DFT results

According to r2SCAN+rVV10, L12 InLa3 (Pm-3m, cubic) (remark: the magnetic order is undecided) has a net magnetization of 0.17 μB per atom.

At the a Pourbaix diagram (r2SCAN, with tabulated energies of ions and oxides) level, Ca5LaPd6 (Cmmm, orthorhombic) (pH: 7) shows a Pourbaix decomposition energy at pH 7 and 1.23 V of 3.81 eV atom⁻¹, a proportion of atoms other than O and H forming aqueous or gaseous species at 1.23 V and pH 7 of 50 % and a volume of oxygen-bearing solid decomposition products relative to the original volume at 1.23 V and pH 7 of 0.6.